Calculated properties

## Ba4 Ir3 O10 (#14)
DFT-r2SCAN results
net magnetization: 0.06 μ_B/atom

## Ca1 F6 Ni1 (#148)
r2SCAN+U results
r.m.s. amplitude of thermal vibration of Ca along the c-axis at T = 298 K: 0.121 Å
rms vibrational amplitude of calcium in a direction perpendicular to c at 298 K: 0.140 Å
r.m.s. amplitude of thermal vibration of Ni along the c-axis at T = 298 K: 0.096 Å
rms vibrational amplitude of nickel in a direction perpendicular to c at 298 K: 0.111 Å
r.m.s. amplitude of thermal vibration of F along the c-axis at T = 298 K: 0.160 Å
rms vibrational amplitude of fluorine in a direction perpendicular to c at 298 K: 0.159 Å

## GeP (germanium phosphide) (#166)
r2SCAN+rVV10 results
remark: without LO-TO splitting
highest-frequency Γ mode without LO–TO splitting: 379 cm^-1
lab value: GeP (C2/m): highest zone-centre phonon 375 cm⁻¹ (single crystal, polarised Raman)

## Ge1 Ru1 Te1 (#14), at 300 kelvin
DFT-r2SCAN results
a-axis κ_ph within one 100 nm crystallite: 6.5 W/m-K
b-axis κ_ph within one 100 nm crystallite: 9.3 W/m-K
lattice thermal conductivity κ_L of an individual 100 nm crystallite along the c axis: 7.5 W/m-K

## tetragonal LaOCl (P4/nmm), at 300 K
DFT-r2SCAN results
cubic force at classical thermal amplitudes (% of harmonic): 13
four-phonon percentage of the total scattering rate of heat-carrying phonons: 9
coherence contribution to lattice thermal conductivity in percent: 3

## Ca2 Ge1 P2 (#36)
DFT-r2SCAN results
effective longitudinal optical phonon frequency: 33 meV

## Cu1 P1 Pt1 S2 (#36)
DFT-r2SCAN results
remark: signs depend on the cell's orientation
piezo constant e15: 0.04 C m⁻²
piezo constant e24: -0.07 C m⁻²
piezo constant e31: 0.41 C m⁻²
piezo constant e32: -0.09 C m⁻²
piezo constant e33: -0.27 C m⁻²

## P2 Pt1 Si3 (#1)
DFT-HSE06 results
high-frequency dielectric constant ε_∞: 15.2
refractive index: 3.89
n_max − n_min: 0.201
below-gap reflectance: 0.350
electronic dipole polarizability: 20.3 Å³ per formula unit

## Ba3 Li4 Sb4 (#71), valence-band holes
r2SCAN with spin–orbit coupling results
remark: The undoped crystal's own electrons and holes change the coefficient by 10 μV/K or more up to 10²⁰ per cm³ at 300 K, up to 10²⁰ at 600 K and up to 10²⁰ at 900 K, and the second set's often at heavier doping and lower temperature too. Those values, of which some even have their sign reversed, hang on the overlap, and on giving electrons and holes the same relaxation time. r2SCAN can close a real gap. HSE06 gives these bands a gap of 0.02 eV
maximum S²σ/τ at 300 K: 5.6 ×10¹⁰ W/(m K² s)
maximum S²σ/τ at 600 K: 11 ×10¹⁰ W/(m K² s)
maximum S²σ/τ at 900 K: 12 ×10¹⁰ W/(m K² s)

## Ca₃Cr₂O₈ (calcium chromate(V)) (#5)
r2SCAN+U and HSE06 results
max. thickness-shear k²: 6.8 %
maximum e_31,f: 1.19 C m⁻²
maximum thin-film energy harvesting figure of merit: 5.7 GPa

## Bi1 F7 Ga2 O1 (#44), electrons as charge carriers
r2SCAN with spin–orbit coupling results
thermoelectric power at 600 K and a carrier density of 1e+18 cm⁻³: -754 μV K⁻¹
thermoelectric power at 600 K and a carrier density of 1e+19 cm⁻³: -556 μV K⁻¹
thermoelectric power at 600 K and a carrier density of 1e+20 cm⁻³: -359 μV K⁻¹
thermoelectric power at 600 K and a carrier density of 1e+21 cm⁻³: -168 μV K⁻¹

## Ca1 O10 S3 (#14), valence-band holes
r2SCAN with spin–orbit coupling results
remark: The holes are so heavy that they may hop rather than move in bands, which the calculation assumes
maximum S²σ/τ at 300 K: 3.3 ×10¹⁰ W/(m K² s)
maximum S²σ/τ at 600 K: 3.1 ×10¹⁰ W/(m K² s)
maximum S²σ/τ at 900 K: 3.0 ×10¹⁰ W/(m K² s)

## Al2 Ca1 Ga2 (#139)
DFT-r2SCAN results
Eliashberg coupling constant λ: 0.50
relative contribution of the three lowest phonon branches to λ: 41 %
superconducting transition temperature: 1.0 K
anisotropic superconducting transition temperature: 1.2 K
T_c^McMillan: 1.3 K
Tc (Allen-Dynes): 1.3 K

## hexagonal FeInO₃, at 600 kelvin
r2SCAN+U results
frequency at which the normalised accumulated lattice thermal conductivity for 100 nm crystallites reaches 50%: 122 cm^-1
frequency at which the normalised accumulated lattice thermal conductivity for 100 nm crystallites reaches 90%: 282 cm^-1

## Be1 Cd1 Ge2 P4 (#82), electrons as charge carriers
HSE06 with spin–orbit coupling results
thermoelectric power at 300 K and a carrier density of 1e+18 cm⁻³: -416 μV K⁻¹
thermoelectric power at 300 K and a carrier density of 1e+19 cm⁻³: -231 μV K⁻¹
thermoelectric power at 300 K and a carrier density of 1e+20 cm⁻³: -106 μV K⁻¹
thermoelectric power at 300 K and a carrier density of 1e+21 cm⁻³: -56 μV K⁻¹

## Sc3GaO6 (R-3)
DFT-r2SCAN results
r.m.s. amplitude of thermal vibration of Sc along the c-axis at T = 298 K: 0.063 Å
rms vibrational amplitude of scandium in a direction perpendicular to c at 298 K: 0.060 Å
r.m.s. amplitude of thermal vibration of Ga along the c-axis at T = 298 K: 0.063 Å
rms vibrational amplitude of gallium in a direction perpendicular to c at 298 K: 0.059 Å
r.m.s. amplitude of thermal vibration of O along the c-axis at T = 298 K: 0.073 Å
rms vibrational amplitude of oxygen in a direction perpendicular to c at 298 K: 0.069 Å